Cs4MnAs2S8 (P-1): calculated and measured properties

Volume. Calculations give 30.8 Å³/atom with r2SCAN+rVV10 and 33.26 Å³/atom with HSE06. In the lab it is 32.19 Å³/atom (293 K, diffraction).